Simulation summary

At the r²SCAN level, the (0001) surface of TiTa6Fe6 (space group R-3m) shows a surface energy of 2.76 J/m2.
At the r²SCAN+rVV10 level, the (0001) surface of Y2Zr4C5ClF (space group R3m) shows a surface energy of 0.20 J/m2.
At the r²SCAN level, CsPd14AgBS2 (space group No. 143) shows a magnetic moment of 0.00 μB/atom.
According to r²SCAN, LiAu5 (space group No. 191) has a density of 13.64 g/cm³, an energy above competing phases of 95 meV/atom, a cohesive energy of 3.27 eV/atom and a states at Fermi level of 0.23 per eV per atom.
At the r²SCAN+rVV10 level, KSmTe2 (space group No. 166) shows a bulk modulus of 31 GPa.
At the HSE06 with spin-orbit coupling where it matters, averaged at 300 K, over all directions level, Si2N2Te (space group Cmc21) shows a mean hole mass in HSE06 of 0.50 mₑ.
According to r²SCAN, MoAlSi (space group No. 62) has a shear modulus of 107 GPa and a Young's modulus of 268 GPa.
At the r²SCAN level, KMg6AlGe3O13(OH)F (space group P1) shows a magnetic moment of 0.00 μB/atom.
At the r²SCAN+rVV10 level, ScGeAsO6 (space group No. 149) shows an electrons' distance to the next band at their edge of 0.53 eV, a holes' least distance to the next band, among the states near their edge of 0.00 eV, a hole mass in the lightest direction of 1.36 mₑ, a hole mass in the heaviest direction of 6.35 mₑ, a distance from the holes' edge to the other spin's of 0.00 eV and a holes' distance to the next band at their edge of 0.34 eV.
At the B3LYP level, LuCu16B15S32 (space group No. 81) shows a density of 4.03 g/cm³ and an energy above competing phases of 94 meV/atom.
According to r²SCAN, the (01-12) surface of Ba3P2Te6 (space group No. 167) has a surface energy of 0.23 J/m2.
At the r²SCAN level, Zn16PbSn7Si8P32 (space group No. 81) shows an electronic permittivity by r2SCAN of 10.16.
At the r²SCAN level, HfSiTe (hafnium silicon telluride) (space group No. 129) shows a bulk modulus of 41 GPa.
According to r²SCAN, Al36IrB11N48 (space group No. 1) has a volume of 9.7 Å³/atom.
At the HSE06+D3 level, Al2S3 (aluminium sulphide) (space group No. 160) shows a calculated band gap of 2.75 eV. Experimentally, Al2S3 (wurtzite) has a band gap of 4.1 eV (298 K).
At the r²SCAN+rVV10 level, Pd7Bi8 (space group No. 164) shows a shear modulus of 26 GPa and a Young's modulus of 72 GPa.
According to r²SCAN, Ti2TaMo2Ru2 (space group No. 62) has a magnetic moment of 0.00 μB/atom.
At the r²SCAN level, La23GdO32Cl8 (space group P4mm) shows a formation energy of -3.55 eV/atom.
At the r²SCAN+rVV10 level, In2V3Cl8 (space group No. 166) shows a bulk modulus of 15 GPa.
At the r²SCAN level, the (001) surface of Co4GeP3 (space group No. 11) (remark: on (001), nearest to Co) shows a barrier to splitting gaseous H2 in r2SCAN of 0.06 eV.
According to r²SCAN, CsLiMg3(BF4)8 (space group No. 147) has a mean surface energy of the equilibrium shape of 0.13 J/m², a share of the equilibrium shape on its main form of face of 54 %, a flatness of the equilibrium shape of 2.55, an elongation of the equilibrium shape of 1, a sphericity of the equilibrium shape of 0.78 and a formation energy of a 5 nm particle of -3.249 eV per atom.
At the the study of a defect in HSE06 (with r²SCAN+rVV10's lattice and size correction) level, a hydrogen interstitial in TaS2I2 (space group No. 12) shows a defect's acceptor level by HSE06, above the valence-band top of 0.92 eV, a defect's deepest level by HSE06, from the nearer band edge of 0.92 eV and a formation energy of interstitial H⁺ at the valence-band top, from H2 gas, by HSE06 of 1.71 eV.
According to r²SCAN+rVV10, chalcopyrite ZnSnP2 (space group I-42d) (face: (1 0 0)) has a surface energy of the lowest termination of (100) of 0.93 J/m².
At the r²SCAN level, TiW2N4 (space group No. 164) (remark: the magnetic order is undecided) shows a magnetic moment of 0.08 μB/atom.
At the r²SCAN level, the (11-20) surface of TlCuZn12S14 (space group No. 146) shows a surface energy of 0.61 J/m2.
At the r²SCAN level, Mg6Cd4Ti8O9 (space group No. 164) shows a density of 5.53 g/cm³, an energy above competing phases of 33 meV/atom, a cohesive energy of 4.84 eV/atom and a states at Fermi level of 0.24 per eV per atom.
At the rev-vdW-DF2 level, α-SnSe (space group Pnma) shows a volume of 27.2 Å³/atom. In experiments on SnSe (Fm-3m), the volume is 27.27 Å³/atom (diffraction).
At the r²SCAN level, Si12O23 (space group No. 3) shows a density of 2.62 g/cm³, an energy above competing phases of 38 meV/atom and a cohesive energy of 6.41 eV/atom.
According to r²SCAN+rVV10, the (010) surface of GdBi17Te17Se18S (space group No. 8) (remark: perhaps lowered by a distortion) has a surface energy of 0.50 J/m2.
According to r²SCAN, the (113) surface of MoRe2As7 (space group No. 64) has an adsorption energy of whole H2 in r2SCAN of -0.49 eV.
According to r²SCAN, NbV3O10 (space group P21) has a formation energy of -2.57 eV/atom.
At the r²SCAN level, Ti2HgN (space group No. 63) shows a formation energy of -1.10 eV/atom.